Computed values

[DFT (PBE)] CoPd2Sb in P-3m1: volume = 16.8 Å³/atom
[WC] Ge1 Te1, free-standing 2D crystal, -1% biaxial strain in its plane: energy relative to the unstrained cell = 1.975 meV/atom, mean in-plane stress, positive in tension = -0.747 N/m
[DFT (PBE)] hexagonal Co1 In1 Ni1 in P6₃/mmc, on the lattice of NiAuIn: mean distance to the nearest neighbour = 2.714 Å, mean distance from the Co site to its 11 nearest neighbours = 2.881 Å
[SevenNet-0 (machine-learned potential)] delta-WN in P6̄m2, +1.6% uniaxial strain along [1-100] (remark: without LO-TO splitting): highest zone-center phonon = 308 cm-1
[DFT (PBEsol)] cubic WO₃: volume = 13.8 Å³/atom [measured: WO3 (P21/c): volume 13.24 Å³/atom (diffraction)]
[DFT (PBEsol)] Al3B5N8 in Cm, +2% uniaxial strain along [100], other dimensions held: energy relative to the unstrained cell = 5.074 meV/atom, uniaxial stress, positive in tension = 10.69 GPa
[r2SCAN meta-GGA] lisitsynite (KBSi₂O₆), +3% uniaxial strain along [001], other dimensions held: electron effective mass = 0.52 m_e
[PET-OMAD-S (machine-learned potential)] rhombohedral Be2 Se2 Te3 Zn3 in R3m: bulk modulus = 57 GPa
[PET-OMat-S (machine-learned potential)] trigonal Cd2 Se1 Te1 in P3m1: bulk modulus = 39 GPa
[r2SCAN meta-GGA] rhombohedral La4 O12 Si2 Zr1 in R3̄, -1.6% biaxial strain in the (0001) plane: strain normal to the (0001) plane = 1.256 %
[GW (G0W0@PBEsol)] wurtzite CdS in P6₃mc, -2.4% uniaxial strain along [11-20]: computed band gap = 1.91 eV [measured: unstrained CdS (hexagonal, P63mc): band gap 2.42 eV]
[MACE-MPA-0 (machine-learned potential)] tetragonal Co3 Fe7 Ni1 Pd3 in P4mm, +3.6% biaxial strain in the (001) plane: energy relative to the unstrained cell = 9.257 meV/atom, mean in-plane stress, positive in tension = 3.298 GPa
[PBE+D3(BJ)] monoclinic Bi4 Se3 Te3 in Pm, +1% biaxial strain in the (001) plane: lattice constant a = 11.93 Å, lattice constant b = 4.274 Å, lattice constant c = 12.08 Å, density = 7.850 g/cm³, mean distance to the nearest neighbour = 2.891 Å, shortest distance from Te to its first shell of neighbours = 2.947 Å
[DFT (PBE)] orthorhombic B8 Mg1 Sr1 in Pmn2₁: volume = 9.9 Å³/atom
[DFT (PBEsol)] orthorhombic Ag1 Pt1 Ta3 W3 in Pmmm, -2.25% biaxial strain in the (001) plane: density of states within about 0.2 eV of the Fermi level = 0.802 states/eV per atom, energy relative to the unstrained cell = 20.68 meV/atom, mean in-plane stress, positive in tension = -9.401 GPa
[r2SCAN meta-GGA] Sc2InAl3Cu3O12 in Cm: volume = 10.9 Å³/atom
[r2SCAN meta-GGA] cubic CsPbF3 in Pm-3m: computed smallest direct gap = 3.104 eV
[HSE06 hybrid DFT] cubic Ba2 Mo1 O6 Zn1 in Fm3̄m: computed smallest direct gap = 3.587 eV
[GFN1-xTB (tight binding)] Al3GaAs4 in P-43m, -2.25% biaxial strain in the (111) plane, other dimensions held: energy relative to the unstrained cell = 11.65 meV/atom, mean in-plane stress, positive in tension = -3.959 GPa
[r2SCAN meta-GGA] Ga1 In1 S1 Se1, free-standing 2D crystal, -0.5% biaxial strain in its plane (remark: doubtful): electron affinity = 4.25 eV
[PET-OMat-S (machine-learned potential)] CuPt-ordered InGaSb₂ in R3m, -0.75% biaxial strain in the (0001) plane: energy relative to the unstrained cell = 1.047 meV/atom, mean in-plane stress, positive in tension = -0.670 GPa
[DFT (PBEsol)] orthorhombic F2 Ge1 in P2₁2₁2₁ (remark: doubtful): lattice constant a = 4.927 Å, lattice constant b = 4.955 Å, lattice constant c = 7.968 Å [measured: a = 4.682, b = 5.158, c = 8.312 Å (diffraction, on the paper's own axes)]
[RPBE] hexagonal Ge1 Si1 in P6₃/mmc: density of states within about 0.2 eV of the Fermi level = 0.363 states/eV per atom
[MACE-MPA-0+D3(BJ) (machine-learned potential)] Ga3Al3NP5 in Cm, +1% uniaxial strain along [010]: volume = 18.6 Å³/atom
[DFT (PBEsol)] cubic Co1 Ge1 in Pm3̄m: elastic constant C12 = 156.6 GPa, elastic constant C44 = 37.15 GPa, largest spin moment on one atom = 0.695 μB, Poisson's ratio (Hill average) = 0.412, longitudinal speed of sound in a polycrystal = 4.889 km/s, transverse speed of sound in a polycrystal = 1.891 km/s
[PET-OMat-S (machine-learned potential)] Pb2FeTaO6 in P4/mmm, +2.4% biaxial strain in the (001) plane, other dimensions held (remark: not the ground state): energy relative to the unstrained cell = 17.80 meV/atom, mean in-plane stress, positive in tension = 8.424 GPa
[DFT (PBEsol)] orthorhombic Mo1 W6 in Fmmm, +2% biaxial strain in the (010) plane: lattice constant a = 3.213 Å, lattice constant b = 4.384 Å, lattice constant c = 31.86 Å, density = 17.75 g/cm³, mean distance to the nearest neighbour = 2.718 Å, shortest distance from W to its first shell of neighbours = 2.718 Å
[HSE06@PBE] monoclinic Li5 O5 Ta1 in C2/m: computed smallest direct gap = 5.783 eV
[PBE+D3(BJ)] rhombohedral Sb2 Te3 in R3̄m, -1% biaxial strain in the (0001) plane (remark: without LO-TO splitting): highest zone-center phonon = 172 cm-1 [measured: unstrained Sb2 Te3 (rhombohedral, R-3m): highest zone-centre phonon 165 cm⁻¹ (Raman spectroscopy)]
[r2SCAN+rVV10] WSTe in R3m: volume = 21.5 Å³/atom
[DFT (PBEsol)] As1 Bi2 Sb1 Se3 Te3, free-standing 2D crystal, +1% biaxial strain in its plane (remark: doubtful): hole mass (harmonic mean over directions) = 0.484 m_e
[DFT (PBE)] monoclinic Co1 Fe6 in C2/m: shortest distance from Fe to its first shell of neighbours = 2.453 Å, longest distance from Fe to its first shell of neighbours = 2.481 Å